Simulation summary

When CoPt (P4/mmm) is measured, the ordered moment is 1.7 μB (for Co, on a powder). According to DFT (r2SCAN), L10 CoPt (-2.25% biaxial strain in the (001) plane, other dimensions held) has a density of states within about 0.2 eV of the Fermi level of 0.694 states/eV per atom, a mean Fermi velocity of 4.894 10⁵ m/s, a spin polarisation near the Fermi level of -54.79 %, a largest spin moment on one atom of 2.113 μB and a mean in-plane stress, positive in tension of -14.46 GPa.

According to optPBE-vdW, Y<sub>3</sub>PdIn<sub>5</sub> (P-62m, #189) (+1.5% uniaxial strain along [1-100]) has a density of states within about 0.2 eV of the Fermi level of 0.347 states/eV per atom.